First-principles data

Fe9Ti3O16 [P-1] was studied in r2SCAN+U, where its maximum local magnetic moment equals 3.75 μB, its spontaneous magnetization equals 0.08 T and its magnetic energy difference ΔE = E_other − EFM (lowest-energy other order) equals -76 meV per magnetic atom. In experiments on NdZnAsO (P4/nmm), the optical gap is 1.9 eV (roughly, at an unstated temperature, by optical measurement). NdZnAsO [P4/nmm, No. 129] was studied in HSE06, without spin-orbit coupling (remark: 4f levels left out), where its computed energy gap of the cell's light-absorbing material equals 1.61 eV. a (010)-oriented intermetallic Hf2Co7 surface [Fmmm, No. 69] was studied in r²SCAN, where its surface formation energy equals 2.44 J/m^2. Within optB86b-vdW, BiSbTe2 [P3m1, No. 156] is found to have a formation energy from the elements of -0.12 eV/atom. In experiments on MgCr2O4 (Fd-3m), the ordered moment is 2.63 μB (for Cr, 4.2 K). MgCr2O4 [Fd-3m] was studied in HSE, where its maximum local magnetic moment equals 2.46 μB, its spontaneous magnetization equals 0.00 T and its magnetic energy difference ΔE = E_other − EFM (lowest-energy other order) equals -32 meV per magnetic atom. The (100) surface of La2NiGa [P21/m] (no spin) was studied in r2SCAN+rVV10, where its surface formation energy equals 0.98 J/m^2. Within r2SCAN+U, magnesium vanadium oxide (Mg2VO3) [C2/m, No. 12] is found to have a volumetric mass density of 4.28 g/cm3 and an energy relative to competing phases of 0 meV atom⁻¹. manganese iron silicide (MnFe3Si4) [R3, No. 146] was studied in r²SCAN, where its volume equals 11.1 Å^3/atom. Nb2CrB2 [P4/mbm] was studied in r²SCAN (remark: the magnetic order is undecided), where its total magnetic moment per atom equals 0.03 μB per atom. HfTi2N2 [R-3m] was studied in r²SCAN, where its volumetric mass density equals 8.28 g/cm3, its energy relative to competing phases equals 63 meV atom⁻¹, its cohesion energy equals 6.67 eV/atom and its total DOS at the Fermi energy equals 0.32 per eV per atom. aluminum vanadium oxide (Al2VO5) [C2/c, No. 15] was studied in r2SCAN+U, where its volume equals 9.2 Å^3/atom. Within r²SCAN, the (101) surface of CaLa2SnN [P4/mmm] is found to have a surface formation energy of 0.95 J/m^2. Within r²SCAN, titanium iron arsenide (Ti3FeAs2) [P2_1/m, No. 11] is found to have a volume of 15.1 Å^3/atom. Within r²SCAN, zinc-blende BeSe [F-43m] is found to have a volume of 17.2 Å^3/atom. intermetallic Fe2IrGa [F-43m, No. 216] was studied in r²SCAN, where its formation energy from the elements equals -0.26 eV/atom. CaAg2Ge2 [I4/mmm] (compare: mixture) was studied in PBEsol against the same mixture relaxed again, where its E(compound) − E(competing-phase mixture) in PBEsol equals -37 meV atom⁻¹. ordered Ba0.8Sr0.2O [R-3m, No. 166] was studied in r²SCAN, where its formation energy from the elements equals -2.79 eV/atom. As measured, AlB2 (P6/mmm) has a Young's modulus of 412 GPa. aluminum diboride (AlB2) [P6/mmm, No. 191] was studied in r²SCAN, where its shear modulus equals 125 GPa and its E equals 309 GPa. Within r²SCAN, a (10-11)-oriented intermetallic Ag2Al5 surface [R-3m, No. 166] is found to have a work function Φ of 4.28 eV. Within TASK, lithium copper indium selenide (LiCuIn2Se4) [I-4, No. 82] is found to have a computed Eg^dir − Eg (TASK) of 0.00 eV. Within r²SCAN, NiSbAs [P213] is found to have a shear modulus of 57 GPa and an E of 146 GPa. lithium gold sulfide (LiAuS) [Fddd, No. 70] was studied in r²SCAN, where its volumetric mass density equals 6.83 g/cm3, its energy relative to competing phases equals -7 meV atom⁻¹ and its cohesion energy equals 3.46 eV/atom. Within r²SCAN, a (11-20)-oriented intermetallic Ti2Al surface [P6_3/mmc, No. 194] is found to have a work function Φ of 4.47 eV. NbMnP [Pnma] (transition: Néel) was studied in r2SCAN fit to orders, where its MFA antiferromagnetic transition temperature T_N by energy-mapping analysis equals 1003 K, its Weiss temperature θ from a fit to spin-configuration energies equals 171 K, its width of the magnon spectrum from mapping the energies of magnetic orders onto a spin model equals 281 meV and its magnon speed from a fit to the energies of magnetic configurations equals 54.4 km s⁻¹. magnesium manganese oxide (Mg8Mn3O11) [R-3m, No. 166] was studied in r2SCAN+U, where its volume equals 9.8 Å^3/atom. La3RuIn [P63/mmc] was studied in r²SCAN, where its compression modulus equals 43 GPa. Within r²SCAN, calcium titanium bismuth oxide (CaTi2Bi2O) [P4/mmm, No. 123] is found to have a total magnetic moment per atom of 0.00 μB per atom. Y2GeTe [R-3m] was studied in r²SCAN, where its formation energy from the elements equals -1.42 eV/atom. Within r2SCAN+rVV10, silver magnesium aluminum selenide (AgMg2AlSe4) [Pmn2_1, No. 31] is found to have a total magnetic moment per atom of 0.00 μB per atom. In the lab, SrO (Fm-3m) shows a cohesive energy of 1002 kJ/mol (heats of formation). NaCl-type strontia was studied in diffusion Monte Carlo on cohesion (with LDA's fixed nodes), where its E_coh (DMC) equals 5.16 eV/atom. Within r²SCAN, palladium selenide (Pd5Se8) [F-43m, No. 216] is found to have a shear modulus of 14 GPa and an E of 38 GPa. Within r²SCAN, strontium silver fluoride (SrAgF4) [I4/mcm, No. 140] is found to have a formation energy from the elements of -2.81 eV/atom.